DFT results

half-Heusler LiCdSb by r2SCAN -> r2SCAN-calculated ε_inf 16.13
MgInGaSe4 [I-4] by r2SCAN -> r2SCAN-calculated ε_inf 6.08
Ca6La6O3(BO3)8 [P-62m, #189] by r2SCAN -> r2SCAN-calculated ε_inf 3.46
SrCa(TeO3)2 [P21/c] by r2SCAN -> r2SCAN-calculated ε_inf 3.61
RbHg(CO3)F [P-6, #174] by r2SCAN -> r2SCAN-calculated ε_inf 2.95
KCu3S2 [C2/m] by r2SCAN -> r2SCAN-calculated ε_inf 7.18
Ag2ZrBr6 [P-31m] by r2SCAN -> r2SCAN-calculated ε_inf 5.28
strontium nitride hydride [R-3m, #166] by r2SCAN -> r2SCAN-calculated ε_inf 5.08
Cu2CoRhO4 [P2/m, #10] by r2SCAN -> r2SCAN-calculated ε_inf 10.29
germanium monosulfide [P213, #198] by r2SCAN -> r2SCAN-calculated ε_inf 9.43 [lab value: GeS (Pnma): electronic permittivity = 14.8 (along c)]
ordered CsBr0.5Cl2.5 [P21/m, #11] by r2SCAN -> r2SCAN-calculated ε_inf 3.06
cesium nitrate [Pmmn, #59] by r2SCAN -> r2SCAN-calculated ε_inf 2.48